Ge1 Hf4 O12 Zr1 [I222, no. 23] / optB88-vdW / computed VBM–CBM gap 4.4 eV
Sb2 Te3, two-dimensional structure / DFT-PBE / computed VBM–CBM gap 0.7 eV
Ga1 S1 [R-3m, no. 166], two-dimensional structure, 3-layer / DFT-r2SCAN / computed VBM–CBM gap 2.3 eV; vs measured: Ga1 S1 (3-layer polytype, R-3m): band gap 2.55 eV (film, room-temperature photoluminescence)
ordered In0.5Ga0.5P [Pmn21, no. 31] / HSEsol / computed VBM–CBM gap 1.7 eV; vs measured: In0.5Ga0.5P (alloy, F-43m): band gap 1.9 eV (298 K, direct, random alloy (disordered Ga/In))
Hf1 S1 Se1 [P3m1, no. 156] / HSE06@PBE / computed VBM–CBM gap 1.4 eV
MoSeTe [P-3m1], sheet, 4 layers / PBE+D3(BJ) / computed VBM–CBM gap 0.4 eV
Ge2 O6 Sn1 [C2, no. 5] / PBE0@PBE / computed VBM–CBM gap 5.0 eV
Ca1 Ga1 [Cmcm, no. 63], (100) surface plane, 3.9 Å thick film / PW91 / computed VBM–CBM gap 0.0 eV
ordered Cd0.25Hg0.75I0.75Br1.25 [Pmm2, no. 25] / GLLB-SC / computed VBM–CBM gap 2.3 eV
beta-Cu2HgI4 [I-42m], (101) surface, 11.1 Å film / DFT-HSE06 / computed VBM–CBM gap 2.0 eV; vs measured: Cu2HgI4 (I-42m): band gap 1.96 eV (film, optical measurement)
ordered Hf0.5Zr0.5S2 [C2/m, no. 12] / PBE+rVV10L / computed VBM–CBM gap 0.7 eV
Mo [Im-3m], (111) surface, 7.3 Å film / PBEsol+SOC / computed VBM–CBM gap 0.0 eV; vs measured: bulk Mo (Im-3m): band gap 0 eV (a metal, no gap)
ordered Hf0.5Zr0.5O2 [P21/m, no. 11], (010) surface plane, 5.4 Å thick film / DFT-PBE / computed VBM–CBM gap 3.2 eV
orthorhombic perovskite CaZrS3 / HSE06@PBE / computed VBM–CBM gap 2.3 eV
rock-salt PbSe / r²SCAN+rVV10 / computed VBM–CBM gap 0.6 eV; vs measured: band gap 0.27 eV (powder, diffuse reflectance)
Cd2P3I [C2/c] / HSE06@PBE / computed VBM–CBM gap 1.8 eV; vs measured: band gap 1.74 eV (powder)
ordered MoTe0.25Se0.25S1.5, two-dimensional structure / DFT-PBEsol / computed VBM–CBM gap 1.6 eV
ordered Cr6Cd0.5Hg0.5Ge [Fm-3, no. 202] / DFT-HSE06 / computed VBM–CBM gap 0.0 eV
HfSnS2Se2 [Cm] / PBE+D3(BJ) / computed VBM–CBM gap 0.0 eV
N4 Nb3 V1 [P-6m2, no. 187], (11-20) surface plane, 5.8 Å thick film / DFT-PBE / computed VBM–CBM gap 0.0 eV
cubic Rb2S / PBE+D3 / computed VBM–CBM gap 2.0 eV
ordered Sn0.5Ge0.5S0.5Se0.5 [Pmc21, no. 26] / GLLB-SC / computed VBM–CBM gap 0.8 eV
ordered SiAs0.5P0.5, two-dimensional structure / PBE0@PBE / computed VBM–CBM gap 3.1 eV
YSeH [P-6m2], (11-20) surface, 7.6 Å film / HSE06@PBE / computed VBM–CBM gap 2.5 eV
O5 Ta2 [Cmmm, no. 65], (010) surface plane, 6.6 Å thick film / DFT-PBE / computed VBM–CBM gap 1.9 eV; vs measured: bulk O5 Ta2 (phase not stated): band gap 4.1 eV (approximate value)
Ga1 Sb1 Se2 Te1 [C2/m, no. 12] / PBE+D3(BJ) / computed VBM–CBM gap 0.0 eV
Nb1 S4 Sb1 [P2/m, no. 10], two-dimensional structure, number of layers: 1 / r²SCAN+D3(BJ)-ATM+SOC / computed VBM–CBM gap 0.0 eV
orthorhombic SiS2 [Ibam, no. 72] / DFT (LDA) / computed VBM–CBM gap 2.4 eV
Fe2 Si2 Y1 [I4/mmm, no. 139], (100) surface plane, 5.9 Å thick film / revPBE (remark: doubtful) / computed VBM–CBM gap 0.0 eV
Mg1 S2 [R-3m, no. 166], (11-20) surface plane, 10.0 Å thick film / DFT-PBE / computed VBM–CBM gap 1.0 eV
zinc-blende HgSe [F-43m], (110) surface, 8.8 Å film / WC / computed VBM–CBM gap 0.8 eV; vs measured: bulk HgSe (F-43m): band gap 0.0 eV (zero-gap material)
chalcopyrite MgSiN2 [I-42d, no. 122], (110) surface plane, 9.8 Å thick film / PBE+D3(BJ) / computed VBM–CBM gap 2.6 eV; vs measured: bulk MgSiN2 (wurtzite-type superstructure, orthorhombic, Pna21): band gap 5.6 eV (powder, X-ray absorption and emission spectroscopy)